First-principles data

B2 cobalt monoaluminide (Pm3̄m, No. 221), -1.6% equibiaxial strain in (001) / EAM (force field) / strain-induced change in total energy -0.762 meV atom⁻¹ / average in-plane normal stress (+ tensile, − compressive) 3.563 GPa
C (carbon) (R3̄m, No. 166), +2.4% equibiaxial strain in (0001) / rev-vdW-DF2 / cell volume per atom 9 Å³/atom; vs experiment: unstrained C (Fd-3m): volume 5.67 Å³/atom (303 K, diffraction)
HgBaO₂ (R3̄m, No. 166) / PBE / computed band-gap energy 2.2 eV
TlO₄Cl (F4̄3m, No. 216) / GW (G₀W₀@PBE) / computed smallest valence-to-conduction band gap at the same k-point 7.189 eV